{"compound": "Sn₂O₃ (ditin trioxide)", "space_group": "#148", "system": "+2.4% biaxial strain in the (0001) plane", "method": "rVV10", "volume per atom [Å^3/atom]": 17.5}
{"compound": "Pb4CdS3Se2", "space_group": "I4mm", "system": "+2.25% biaxial strain in the (110) plane", "method": "HSE06", "volume per atom [Å^3/atom]": 27.8}
{"compound": "ZnGeO3", "space_group": "Amm2", "system": "+1.6% uniaxial strain along [010]", "method": "rigid-ion Morse (force field)", "volume per atom [Å^3/atom]": 14.1}
{"compound": "BaAg₂S₂", "space_group": "#141", "measured": "BaAg2S2 (P-3m1): volume = 23.97 Å³/atom (diffraction)", "method": "PET-OMAD-S (machine-learned potential)", "volume per atom [Å^3/atom]": 25.7}
{"compound": "Zn₄Se₂STe", "space_group": "#6", "method": "LDA", "volume per atom [Å^3/atom]": 21.4}
{"compound": "ZnTl₂Se₄", "space_group": "#121", "method": "r²SCAN", "volume per atom [Å^3/atom]": 28.7}
{"compound": "InAlN₂", "space_group": "#156", "method": "LAK", "volume per atom [Å^3/atom]": 13.3}
{"compound": "TiIrSi2", "space_group": "Pmc21", "method": "MS2", "volume per atom [Å^3/atom]": 14.0}